1. Ni-Pt compound Ni7Pt5 (space group C2/m, #12): r2SCAN volume 13 Å³ per atom
2. RbGeClF2 (space group P21/m, #11): r2SCAN+rVV10 volume 23 Å³ per atom
3. potassium strontium copper hydride KSrCuH4 (space group P21/m, #11): r2SCAN volume 16 Å³ per atom
4. CrCl3·6H2O (space group C2/c, #15): r2SCAN+U+rVV10 volume 10 Å³ per atom; vs measured: CrH12Cl3O6 (R-3c): volume = 11.10 Å³/atom (diffraction)